DFT results

NiCo2SiGe in P3m1, #156, under +6.75% shear between [11-20] and [0001]
functional: LDA
electronic DOS in a window of about ±0.2 eV centered on the Fermi energy: 0.743 states/eV per atom

CrTiC2 in R-3m
functional: LDA
remark: doubtful
electronic DOS in a window of about ±0.2 eV centered on the Fermi energy: 0.506 states/eV per atom
average Fermi velocity: 2.753 10⁵ m/s

InAlSeTe2 in R3m
functional: LDA
electronic DOS in a window of about ±0.2 eV centered on the Fermi energy: 0.313 states/eV per atom

Ru2RhCo in P2/m, #10, under +1.12% shear between [100] and [010]
functional: PBE
electronic DOS in a window of about ±0.2 eV centered on the Fermi energy: 1.270 states/eV per atom
average Fermi velocity: 4.223 10⁵ m/s
total energy per atom referenced to zero strain: 0.929 meV per atom
shearing stress: 1.996 GPa

fcc Ir
functional: LDA
electronic DOS in a window of about ±0.2 eV centered on the Fermi energy: 0.879 states/eV per atom
average Fermi velocity: 8.157 10⁵ m/s
Hill-averaged shear modulus G_H: 248.7 GPa
Hill Young's modulus E_H: 619.7 GPa
elastic constant C11: 667.1 GPa
elastic constant C12: 276.4 GPa
experiment: shear modulus 220 GPa (fcc), Young's modulus 517 GPa, C11 600 GPa (fcc, single crystal, 298 K), C12 242 GPa (single crystal, 300 K)

CuZr in Cm, #8
functional: RPBE
electronic DOS in a window of about ±0.2 eV centered on the Fermi energy: 0.984 states/eV per atom

1T-TiSe2 in P-3m1, #164
functional: LDA
electronic DOS in a window of about ±0.2 eV centered on the Fermi energy: 0.326 states/eV per atom
average Fermi velocity: 4.267 10⁵ m/s

Ta3NbC4 in Cmmm, #65
functional: PBEsol
electronic DOS in a window of about ±0.2 eV centered on the Fermi energy: 0.329 states/eV per atom

AuCu3-type ScIn3
functional: PBEsol
electronic DOS in a window of about ±0.2 eV centered on the Fermi energy: 0.516 states/eV per atom
Drude plasma energy ħω_p averaged over directions: 6.204 eV
direction-averaged ρλ: 10.46 10⁻¹⁶ Ω m²

Cu3Au-type CdPt3
functional: AM05
electronic DOS in a window of about ±0.2 eV centered on the Fermi energy: 0.886 states/eV per atom
average Fermi velocity: 4.451 10⁵ m/s

MoFe2B4 in Immm, #71, +1.5% [001] uniaxial strain, lateral dimensions fixed
functional: LAK
remark: doubtful: the cells may be in different spin or electronic states, so their differences needn't come from the stated change
electronic DOS in a window of about ±0.2 eV centered on the Fermi energy: 0.440 states/eV per atom
spin polarisation near the Fermi level: -34.18 %
maximum site-projected spin moment: 2.114 μ_B

PbSi3C2Ge2 in P3m1, #156
functional: GFN1-xTB (tight binding)
electronic DOS in a window of about ±0.2 eV centered on the Fermi energy: 0.210 states/eV per atom

CoFePtNi in Pmmm
functional: LDA (VWN)
electronic DOS in a window of about ±0.2 eV centered on the Fermi energy: 0.776 states/eV per atom
spin polarisation near the Fermi level: -49.96 %
maximum site-projected spin moment: 2.853 μ_B

TaWSSe3 in P3m1, #156, +1.5% isotropic strain within the (0001) plane
functional: PBEsol
electronic DOS in a window of about ±0.2 eV centered on the Fermi energy: 0.436 states/eV per atom

SnCd2Se2Te in Immm, #71
functional: TPSS
electronic DOS in a window of about ±0.2 eV centered on the Fermi energy: 0.192 states/eV per atom

Ti2CN in R-3m, #166, +3% isotropic strain within the (0001) plane
functional: TPSS
electronic DOS in a window of about ±0.2 eV centered on the Fermi energy: 0.337 states/eV per atom
average Fermi velocity: 5.760 10⁵ m/s

Ag2PbGeS4 in C2/m, #12
functional: LDA
electronic DOS in a window of about ±0.2 eV centered on the Fermi energy: 0.330 states/eV per atom

Hf2TiMoSi4 in Pmmm, #47, pressurized to 8 GPa
functional: r2SCAN
electronic DOS in a window of about ±0.2 eV centered on the Fermi energy: 0.530 states/eV per atom

CoNiSn in P3m1, #156
functional: PBEsol
electronic DOS in a window of about ±0.2 eV centered on the Fermi energy: 0.879 states/eV per atom
spin polarisation near the Fermi level: -23.26 %
maximum site-projected spin moment: 0.597 μ_B

MoNi2Sn in Fm-3m, +1.5% biaxial strain in the (001) plane, other dimensions held
functional: PBEsol
electronic DOS in a window of about ±0.2 eV centered on the Fermi energy: 1.067 states/eV per atom
average Fermi velocity: 2.248 10⁵ m/s
spin polarisation near the Fermi level: 36.52 %
maximum site-projected spin moment: 0.848 μ_B
total energy per atom referenced to zero strain: 6.607 meV per atom
mean in-plane stress (negative in compression): 5.382 GPa

WMo3N4 in P-6m2, #187, under +2.4% shear between [11-20] and [1-100]
functional: PBEsol
electronic DOS in a window of about ±0.2 eV centered on the Fermi energy: 0.360 states/eV per atom
total energy per atom referenced to zero strain: 3.886 meV per atom
shearing stress: 5.258 GPa

SiIn in I-4m2
functional: PBE
electronic DOS in a window of about ±0.2 eV centered on the Fermi energy: 0.483 states/eV per atom
average Fermi velocity: 10.29 10⁵ m/s

AuAgPdSn in P3m1, #156, keeping the AuCuPdSn lattice
functional: PBE
electronic DOS in a window of about ±0.2 eV centered on the Fermi energy: 0.410 states/eV per atom

LiRhF6 in R-3, #148
functional: PBE
electronic DOS in a window of about ±0.2 eV centered on the Fermi energy: 0.769 states/eV per atom
spin polarisation near the Fermi level: -99.96 %
maximum site-projected spin moment: 1.156 μ_B

Pb2SiGe3 in P3m1, #156, +3% isotropic strain within the (0001) plane
functional: PBE
electronic DOS in a window of about ±0.2 eV centered on the Fermi energy: 0.184 states/eV per atom
mean in-plane stress (negative in compression): 2.137 GPa

PdAg5Sn2 in Pmm2, +3% biaxial strain in the (100) plane
functional: LDA
remark: doubtful
electronic DOS in a window of about ±0.2 eV centered on the Fermi energy: 0.282 states/eV per atom

beta1-V2H, +3% isotropic strain within the (001) plane
functional: PBEsol
electronic DOS in a window of about ±0.2 eV centered on the Fermi energy: 0.702 states/eV per atom
average Fermi velocity: 3.435 10⁵ m/s

RbBiRu2O6 in P4/mmm, #123
functional: r²SCAN+rVV10
electronic DOS in a window of about ±0.2 eV centered on the Fermi energy: 0.418 states/eV per atom

PbBi5 in P-62m, at 6 GPa
functional: optB88-vdW
remark: doubtful
electronic DOS in a window of about ±0.2 eV centered on the Fermi energy: 0.598 states/eV per atom

HfMo2Nb2N5 in I4mm, #107
functional: PBE
remark: doubtful
electronic DOS in a window of about ±0.2 eV centered on the Fermi energy: 0.406 states/eV per atom

W3Mo4 in R3m, #160
functional: PBE
electronic DOS in a window of about ±0.2 eV centered on the Fermi energy: 0.543 states/eV per atom

Se in Pm-3m, #221
functional: rev-vdW-DF2
electronic DOS in a window of about ±0.2 eV centered on the Fermi energy: 0.507 states/eV per atom
average Fermi velocity: 15.95 10⁵ m/s
relative energy vs. the P3221 polymorph: 118.6 meV per atom